Compound, Space group, Case, Theory, Remark, Result, expt.
ReSTe, P-6m2, -, DFT-LDA, doubtful: it includes the strain energy of another functional's geometry, heat of formation -0.10 eV per atom, -
NaCrSSe, R3m, -, DFT (PBE), -, conduction-band effective mass 0.44 m₀, -
ScAlIn2N4, P2/m, -2% biaxial strain in the (001) plane, DFT (PBEsol), -, calculated smallest direct gap 1.583 eV, -
GeHfO4, F-43m, -, DFT (PBE), -, heat of formation -2.45 eV per atom, -
Na6AsPSe8, P-4, "+1.5% biaxial strain in the (001) plane, other dimensions held", DFT (PBE), -, calculated VBM–CBM gap 0.78 eV, -
ReSeTe, -, two-dimensional structure, DFT (PBEsol), -, average nearest-neighbor distance 2.563 angstrom; z_max − z_min of the atomic positions 3.194 angstrom; unit cell dimension a 3.526 angstrom; average distance from the Re site to its 6 nearest neighbors 2.589 angstrom, -
tetragonal germania, -, +2% biaxial strain in the (001) plane, GW (G₀W₀@PBE), -, calculated VBM–CBM gap 2.57 eV, "unstrained GeO2 (rutile, P42/mnm): band gap 4.68 eV (10 K, optical absorption)"
NaBiHf2O6, Fm-3m, -, SevenNet-l3i5 (machine-learned potential), -, polycrystalline P-wave velocity 5.726 km/s; transverse wave speed cT in a polycrystalline solid 3.019 km/s; Debye temperature from elastic constants 418.1 K, -